According to vdW-DF2, orthorhombic MnPd (No. 65) (remark: not the ground state) has a DOS within ~0.2 eV of EF of 0.556 states/eV per atom, a near-EF spin polarization of -37.35 % and a largest on-site spin moment of 3.691 Bohr magnetons. In experiments on MnPd (P4/mmm), the ordered moment is 4.4 μB (for Mn, neutron diffraction).
At the r²SCAN+SOC level, theta-Al2Cu (I4/mcm) shows an atomic volume of 14 Å3/atom. In experiments on it, the volume is 14.96 Å³/atom (diffraction).
According to PET-OMat-S+D3(BJ) (machine-learned potential), trigonal AsSeBr (No. 156) has an elastic modulus C44 of 2.49 GPa and a VRH Poisson's ratio of 0.261.
At the DFT (r2SCAN) level, trigonal In₄NP₂Sb (No. 156) shows an atomic volume of 25 Å3/atom.